Computed values

When Ti₂Ge₂SeS [P4mm] is calculated with PET-OMAD-S (machine-learned potential), the average volume per atom is 15.9 Å3/atom.
We ran DFT (PBEsol) on monoclinic RbTaO₃ (ε_[010] = +1.2%, uniaxial) and found that its average volume per atom is 16.6 Å3/atom. Experiment gives unstrained RbTaO3 (C2/m) a volume of 16.53 Å³/atom (diffraction).
We ran DFT-LDA on cubic HfO2 [Fm-3m] and found that its average volume per atom is 10.3 Å3/atom. Experiment gives it a volume of 11.15 Å³/atom (diffraction).
When Mn₃TeO₆ [R-3] is calculated with MACE-MPA-0 (machine-learned potential) (remark: not the ground state), the average volume per atom is 12.8 Å3/atom. As measured, it has a volume of 12.11 Å³/atom (293 K, diffraction).
When the Mn-Fe-Ni compound MnFe₂Ni₃ [P4/mmm] ((001) biaxial strain, ε = +1%) is calculated with DFT (PBEsol), the average volume per atom is 10.8 Å3/atom.
We ran PET-MAD-S 1.6+D3(BJ) (machine-learned potential) on HfZrTi2S8 [P3m1] (+4.5% biaxial strain in the (0001) plane) and found that its average volume per atom is 22.2 Å3/atom.
We ran GFN1-xTB (tight binding) on SnSi₅C₆ [P3m1] (at a pressure of 5 GPa) and found that its average volume per atom is 11.3 Å3/atom.
When AlTaO4 [Cm] (Cm order with 50% unlike pairs) is calculated with DFT (PBE), the average volume per atom is 13.1 Å3/atom. Experiment gives AlTaO4 (C2/m) a volume of 11.73 Å³/atom (diffraction).
We ran DFT (PBEsol) on HfZrO4 [P-4m2] (+0.5% biaxial strain in the (001) plane) and found that its average volume per atom is 11.0 Å3/atom.
When WMo [Cmmm] (+0.75% biaxial strain in the (010) plane) is calculated with PET-OMAD-S (machine-learned potential), the average volume per atom is 15.6 Å3/atom.
We ran optB88-vdW on Hf₂CSi [R-3m] (at a pressure of 4 GPa) and found that its average volume per atom is 15.3 Å3/atom.
When Cd₂PI [P3m1] ((0001) biaxial strain, ε = -0.8%) is calculated with rev-vdW-DF2, the average volume per atom is 31.5 Å3/atom.
We ran PBE+D3 on Ag₂FBr [P4/nmm] and found that its average volume per atom is 20.2 Å3/atom.
We ran PET-OMAD-S (machine-learned potential) on InGaBAs₃ [P3m1] and found that its average volume per atom is 21.3 Å3/atom.
We ran SevenNet-0 (machine-learned potential) on PbTiO3 [Amm2] and found that its average volume per atom is 13.0 Å3/atom. In the lab, PbTiO3 (P4mm) shows a volume of 12.66 Å³/atom (90 K, diffraction).
When SrNi₅P₃ (strontium nickel phosphide) [Cmcm] is calculated with DFT (PBE), the average volume per atom is 13.6 Å3/atom.